DFT results

According to GGA-PBEsol, tetragonal SiS2 (I-42d) (on the lattice of GeS2) has an electron effective mass m* of 0.55 m0. According to GFN1-xTB (tight binding), beta-CuCl has an electron effective mass m* of 0.40 m0. In experiments on CuCl (F-43m), the electron mass is 0.5 m_e (quoted handbook value). According to LDA, calcite-type ScBO3 (R-3c) has an electron effective mass m* of 1.42 m0. At the WC level, half-Heusler TiCoSb (F-43m) shows an electron effective mass m* of 2.07 m0. At the GGA-PBEsol level, NaCl-type SrSe shows an electron effective mass m* of 0.37 m0. At the LDA level, zinc-blende CdSe (-2.4% uniaxial strain along [001], other dimensions held) shows an electron effective mass m* of 0.05 m0. As measured, CdSe (F-43m) has an electron mass of 0.119 m_e (film, doped, 10.5 nm, 4.2 K, cyclotron resonance). According to GGA-PBE, wurtzite AlSb (P63mc) has an electron effective mass m* of 0.15 m0. Experimentally, AlSb (F-43m) has an electron mass of 0.39 m_e (300 K). According to GLLB-SC, tetragonal B2NP (I-42d) (+1.5% biaxial strain in the (110) plane, other dimensions held) (remark: doubtful) has an electron effective mass m* of 0.36 m0. At the PW91 level, MgZnSSe (Pmm2) (+0.8% biaxial strain in the (010) plane) shows an electron effective mass m* of 0.17 m0. At the LDA level, tetragonal ScAlN2 (P4/mmm) (-1% uniaxial strain along [110]) shows an electron effective mass m* of 0.19 m0. According to PW91, 3C-SiC (F-43m) (at 5 GPa) has an electron effective mass m* of 0.28 m0. In the lab, SiC (zincblende, F-43m) at ambient pressure shows an electron mass of 0.31 m_e. According to PBE+D3(BJ), perovskite KMgH3 (-0.75% uniaxial strain along [111]) has an electron effective mass m* of 0.36 m0.